DFT results

Se3Ti2 [R-3c] | r²SCAN | wavenumber of the lowest-lying optical phonon at the Brillouin zone centre (negative if imaginary): 86.04 cm-1
NV8 [Fm-3m] | HSE | near-Fermi-level density of states (DOS, window half-width ≈ 0.2 eV): 0.978 states/eV per atom
BiI6InRb2 [R-3] | HSE | calculated smallest direct gap: 1.116 eV
I6Li2Sn [R-3] | HSE06+D3 (remark: without LO-TO splitting) | highest Γ-point phonon frequency: 240 cm-1
AuI2Rb3 [I4/mmm] | HSE | B_0: 10 GPa
AlAuI4 [I-4] | HSE | Debye temperature from elastic constants: 89.33 K
Ba2O6SSr [Fm-3m] | PET-OMAD-S (machine-learned potential) | polycrystalline longitudinal sound velocity: 5.838 km/s | aggregate shear-wave velocity V_S: 3.266 km/s | Debye temperature from elastic constants: 454.7 K
LiRbTe [P4/nmm] | PBEsol+D3(BJ) | mean atomic volume: 29.4 Å^3/atom
Cd2N2Sr [P-3m1] | TPSSh (remark: doubtful: the k-mesh, or the interpolation on it, may be too coarse) | calculated electronic band gap: 0.25 eV
InAl4Sb5 [R3m] | r²SCAN | hole conductivity effective mass (directional harmonic mean): 0.203 m_e
Br5ClSn2Sr [Cm] | GGA-PBEsol | wavenumber of the lowest-lying optical phonon at the Brillouin zone centre (negative if imaginary): 27.54 cm-1 | mean high-frequency relative permittivity: 4.621 | directionally averaged long-wavelength refractive index: 2.150
Br2ClHK4 [P2/m], +1.5% biaxial strain in the (001) plane | r²SCAN | ε_s: 6.6
AgAl5 [P2/m] | EAM (force field) | wavenumber of the lowest-lying optical phonon at the Brillouin zone centre (negative if imaginary): 79.99 cm-1
MoPt4 [I4/m], +0.5% biaxial strain in the (001) plane | r²SCAN | a-axis lattice constant: 6.268 Å | unit-cell parameter c: 3.884 Å | crystal density: 19.07 g/cm³ | mean nearest-neighbour distance: 2.743 Å | minimum first-shell distance around Mo: 2.755 Å | longest Mo–neighbour distance in the first coordination sphere: 2.805 Å
GaSbTi [P4/nmm] | PET-OMat-S (machine-learned potential) | B_0: 86 GPa
Al2AsInP2 [P3m1] | PET-MAD-S 1.6 (machine-learned potential) | stiffness matrix element C44: 33.22 GPa | ν_H: 0.270 | calculated Vickers hardness (empirical relation): 5.725 GPa | polycrystalline longitudinal sound velocity: 5.720 km/s | aggregate shear-wave velocity V_S: 3.211 km/s | Debye temperature from elastic constants: 374.1 K
L12 Ni3Pt, -1% biaxial strain in the (110) plane | MEAM (force field) | wavenumber of the lowest-lying optical phonon at the Brillouin zone centre (negative if imaginary): 161.1 cm-1
Ni2Cu2InSn [I4mm] | GGA-PBEsol | wavenumber of the lowest-lying optical phonon at the Brillouin zone centre (negative if imaginary): 92.54 cm-1
PtCu3 [Pm-3m] | LDA | E_f: -0.13 eV per atom; vs experiment: formation enthalpy -43.19 kJ/mol (powder, direct synthesis calorimetry)
Ta3V [P2/m] | rMS-RPBEl | near-Fermi-level density of states (DOS, window half-width ≈ 0.2 eV): 1.498 states/eV per atom | mean Fermi speed: 3.632 10⁵ m/s
Al3BP4 [R3m], on the lattice of Al3BAs4 | PBE0 | calculated electronic band gap: 2.34 eV
GePdTi [P-62m] | MS2 | near-Fermi-level density of states (DOS, window half-width ≈ 0.2 eV): 0.483 states/eV per atom
Ba2PbSrTe4 [P2/m] | GGA-PBEsol | ε_s: 18.7
BaSSe3Sr5Te2 [Cm] | PET-MAD-S 1.6 (machine-learned potential) | mean atomic volume: 33.3 Å^3/atom
MgScRu [P-62m] | MACE-MPA-0 (machine-learned potential) (remark: without LO-TO splitting) | highest Γ-point phonon frequency: 299 cm-1
OsOI2 [Immm] | HSE06+D3(BJ) | mean atomic volume: 23.2 Å^3/atom
CsNaSe [P4/nmm], on the lattice of RbNaSe | GAM | calculated smallest direct gap: 2.186 eV
MgPt2SrZr [I-4m2], on the lattice of SrMgTiPt2 | BEEF-vdW | near-Fermi-level density of states (DOS, window half-width ≈ 0.2 eV): 0.788 states/eV per atom
PrAuGe [P63mc] | LDA (VWN) | net magnetization: 0.69 Bohr magnetons per atom
Ga2MgZr [P4/mmm] | r²SCAN | mean atomic volume: 17.8 Å^3/atom
AsBa4BrSe2 [P2/m] | HSE | crystal density: 4.785 g/cm³ | mean nearest-neighbour distance: 3.289 Å | a-axis lattice constant: 8.155 Å | b-axis lattice constant: 4.742 Å | unit-cell parameter c: 8.173 Å | β (conventional cell): 108.8 degrees
NbTa2W3 [P2/m] | MACE-MPA-0 (machine-learned potential) | G_VRH: 92.97 GPa | VRH-averaged elastic modulus E: 252.1 GPa | ν_H: 0.356 | polycrystalline longitudinal sound velocity: 5.035 km/s | aggregate shear-wave velocity V_S: 2.382 km/s | Debye temperature from elastic constants: 310.4 K